First-principles data

We ran r²SCAN+U on CuCrO(AsO4) [C2/c] and found that its density is 5.02 g/cm³ and its energy above competing phases is 20 meV/atom. When Cs2K4Fe2O5 [C2/m] is calculated with DFT (r2SCAN), the density is 3.72 g/cm³, the energy above competing phases is -9 meV/atom and the cohesive energy is 3.64 eV/atom. When KNiInF6 [Pna21] is calculated with r²SCAN+U, the largest atomic moment is 1.76 μB, the magnetisation is 0.00 T and the lead of parallel spins over the best other order is -1 meV per magnetic atom. We ran r²SCAN+rVV10 fit to orders, mean field on HgMnS2 [I-42d] and found that its mean-field Néel temperature by the fit to orders is 403 K. We ran DFT (r2SCAN) on Rh3CdB [Pm-3m] and found that its formation energy is -0.23 eV/atom. We ran DFT (r2SCAN) on Cs2NaGdP2 [Ibam] and found that its bulk modulus is 23 GPa. When manganese(III) oxyhydroxide (MnO(OH)) [Pnma] is calculated with r²SCAN+rVV10, the computed band gap is 1.23 eV. We ran r²SCAN+rVV10 on CBBF (CsBe2(BO3)F2) [R32] and found that its density is 3.43 g/cm³, its energy above competing phases is -24 meV/atom and its cohesive energy is 5.87 eV/atom. When Zn2Al [P-3m1] is calculated with DFT (r2SCAN), the bulk modulus is 89 GPa. We ran DFT (PBE) on CsICl4 [I4/mcm] and found that its formation energy is -0.92 eV/atom. When KNaIrO4 [C2/c] (element: Na) is calculated with r²SCAN+rVV10, the field gradient Vzz at Na is -0.67 10²¹ V/m², the asymmetry η of the gradient at Na is 0.92, the quadrupole coupling of ²³Na is 1.68 MHz and the quadrupole resonance frequency of ²³Na is 0.95 MHz. Experiment gives NaSbTe2 (alloy, Fm-3m) a band gap of 0.47 eV. When NaSbTe2 [R-3m] is calculated with hybrid DFT (HSE06), the computed band gap is 1.15 eV. When AgAuHgP2 [Cmcm] is calculated with r²SCAN+rVV10, the density is 8.96 g/cm³ and the cohesive energy is 3.05 eV/atom. We ran DFT (r2SCAN) on U3ZrSb5 [P63/mcm] and found that its formation energy is -0.75 eV/atom. When LiCaCu2P2 [P-3m1] is calculated with DFT (r2SCAN), the bulk modulus is 84 GPa. When B-type lutetia is calculated with r²SCAN+rVV10, the magnetic moment is 0.00 μB/atom.